First-principles data

CrFeCo4Al2 [R-3m] by PBEsol → N(E) within ~0.2 eV of EF 0.595 states/eV per atom, DOS spin polarization near EF 94.40 %, GH 107.0 GPa, VRH-averaged elastic modulus E 275.9 GPa, elastic modulus C11 393.7 GPa, elastic modulus C12 146.1 GPa
In5BP3Sb3 [P3m1] by PBEsol → E_form 0.0 eV/atom
Cu2ZnSnSe2Te2 [C2], +2.25% [001] uniaxial strain, lateral dimensions fixed by r2SCAN → strain energy 2.966 meV per atom, uniaxial stress (tension positive) 1.719 GPa
RbLiWO4 [P6_3] by TPSS → computed Eg^dir 5.119 eV
MgCdZn2O4 [Pm], ε_biax = -1% in the (010) plane by PBEsol → lattice parameter a 5.278 Å, lattice parameter b 3.355 Å, c-axis length 5.761 Å, calculated density 5.396 g cm⁻³, mean nearest-neighbour (NN) spacing 1.983 Å, shortest Mg–X distance (X in the first shell) 1.921 Å
Mg2Hg2BeZn3S8 [Pm] by LAK → conduction-band effective mass 0.25 m₀
MgVO3 [R-3], FM by HSE06 → largest single-site spin moment (m_max) 0.822 μB
La4SbP2S [P2/m] by PBEsol → N(E) within ~0.2 eV of EF 0.310 states/eV per atom, GH 41.93 GPa, VRH-averaged elastic modulus E 105.8 GPa, Poisson's ratio (Hill) 0.261, isotropic aggregate VP 4.753 km s⁻¹, transverse elastic wave velocity in the polycrystal 2.702 km s⁻¹
Mn2InTaO6 [R3] by PBEsol (remark: doubtful: differences from other cells or methods may come from unequal k-meshes, smearings or other settings) → largest single-site spin moment (m_max) 4.104 μB
Cd2GaBiO6 [R3] by r2SCAN → elastic modulus C33 188.3 GPa, elastic modulus C44 61.51 GPa, Poisson's ratio (Hill) 0.313, isotropic aggregate VP 5.460 km s⁻¹, transverse elastic wave velocity in the polycrystal 2.846 km s⁻¹, Debye temperature from elastic constants 410.8 K
Hf3IrPdIn3 [P-6], on the lattice of Ti3IrPdIn3 by MS-B86bl → computed band gap 0.0 eV
SrRu2Ge2 [I4/mmm] by MS2 → cell volume per atom 19 A^3/atom
Zr2Ta2NbRu [C2/m] by PBEsol → E_form -0.2 eV/atom
CrPt5 [Pm], [010] axis strained uniaxially by +2.4% by PET-OMat-S (machine-learned potential) → strain energy 5.624 meV per atom, uniaxial stress (tension positive) 4.898 GPa
HfFeAl5 [P4/mmm], -2.4% biaxial strain in the (110) plane by r2SCAN (remark: doubtful) → strain energy 15.26 meV per atom
Ca3YNP2 [Immm] by r2SCAN → Debye temperature from elastic constants 484.5 K
LaFeIrSi2 [I-4m2] by MACE-MPA-0 (machine-learned potential) (remark: without LO-TO splitting) → highest phonon wavenumber at q = 0 (without LO–TO splitting) 382 cm^-1
Na2MgSnS4 [I-42m] by PBEsol (remark: without LO-TO splitting) → highest phonon wavenumber at q = 0 (without LO–TO splitting) 374 cm^-1
Ti3TaMn4 [Fmmm] by vdW-DF3-opt1 → N(E) within ~0.4 eV of EF 1.073 states/eV per atom
In3Al3Se2Te4 [Cm], ε_biax = +1% in the (001) plane by HSE06+D3 → computed Eg^dir 1.938 eV, strain energy 0.869 meV per atom, mean in-plane normal stress in the tension-positive convention 0.418 GPa
C6H6S6 [P2_1/c], [010] axis strained uniaxially by +2.4% by LDA → computed Eg^dir 2.307 eV
lithium hexafluorostannate [R3], fixed Li2PbF6 cell by PBEsol+D3 → computed Eg^dir 4.853 eV
Sc2In3YSb6 [P3m1] by WC → N(E) within ~0.4 eV of EF 0.493 states/eV per atom
SrH4O2Br2 [C2/m] by MACE-MPA-0 (machine-learned potential) (remark: doubtful: it relaxed to a cell whose proportions differ from the given one's by over 8%) → GH 5.06 GPa, VRH-averaged elastic modulus E 13.82 GPa, Poisson's ratio (Hill) 0.365, isotropic aggregate VP 3.104 km s⁻¹, transverse elastic wave velocity in the polycrystal 1.429 km s⁻¹, Debye temperature from elastic constants 173.5 K
Pt3AuZn4 [P4/mmm] by AM05 → computed band gap 0.0 eV
MgCdC2N4 [R-3m] by PBEsol → εs 10
inverse spinel magnesium ferrite [Imma] by SevenNet-l3i5 (machine-learned potential) → GH 68.00 GPa, VRH-averaged elastic modulus E 173.7 GPa, Poisson's ratio (Hill) 0.277, isotropic aggregate VP 7.147 km s⁻¹, transverse elastic wave velocity in the polycrystal 3.968 km s⁻¹, Debye temperature from elastic constants 591.9 K [measured: MgFe2O4 (alloy, Fd-3m): shear modulus = 80.1 GPa (ultrasonics at 300 MPa)]
Zr6PdSe2 [P-62m], at 15 GPa by r2SCAN → computed band gap 0.0 eV
Ru2N [I4_1/amd] by r2SCAN → N(E) within ~0.2 eV of EF 1.184 states/eV per atom
fcc argon [Fm-3m] by r²SCAN+D4 → conduction-band effective mass 0.57 m₀ [measured: electron mass = 0.45 m_e (solid, from Wannier series of methyl iodide impurity, impurity absorption spectra)]
MgY3Sn2 [P4/mmm] by PET-MAD-S 1.6 (machine-learned potential) (remark: doubtful: the cell is unstable against strain in DFT) → elastic modulus C11 45.55 GPa, elastic modulus C12 81.47 GPa, elastic modulus C13 45.78 GPa, elastic modulus C33 74.42 GPa, elastic modulus C44 22.52 GPa
Hf5Ir4Pd [P4/mmm] by optPBE-vdW → E_form -0.9 eV/atom